HSE predicts that HfAu4 [I4/m] has a volume of 17.8 Å³/atom. HSE gives In5AlGa2PAs7 [Pm] (-1.5% biaxial strain in the (100) plane) a volume of 25.4 Å³/atom. GGA-PBEsol gives LiGe2P3 [Cc, #9] a volume of 20.2 Å³/atom. r²SCAN predicts that CaIrO3-type MgGeO3 has a volume of 9.1 Å³/atom. Experimentally, MgGeO3 (C2/c) has a volume of 10.88 Å³/atom (293 K, diffraction). EAM (force field) predicts that Co6Pd2FeNi [Amm2] has a volume of 12.0 Å³/atom. GGA-PBEsol predicts that Pd6Se [R-3m, #166] (uniaxial strain ε = -2% along [1-100]) has a volume of 14.9 Å³/atom. GAM gives Ir5Pd [P4/mmm] a volume of 14.6 Å³/atom. HSE gives Ti3Si5Ge [C2, #5] a volume of 14.2 Å³/atom. HSE gives Pt4AgPdSi2 [Cm, #8] a volume of 15.0 Å³/atom. r²SCAN+D3(BJ) predicts that Ga5Al3TeSe7 [P3m1, #156] (-2.25% equibiaxial strain in (0001)) has a volume of 24.5 Å³/atom. PET-MAD-S 1.6 (machine-learned potential) gives TaRh [Cmmm] a volume of 15.7 Å³/atom. GGA-PBEsol gives Hf2TiPd2Ni2P4 [Pm, #6] (at p = 8 GPa) a volume of 14.1 Å³/atom.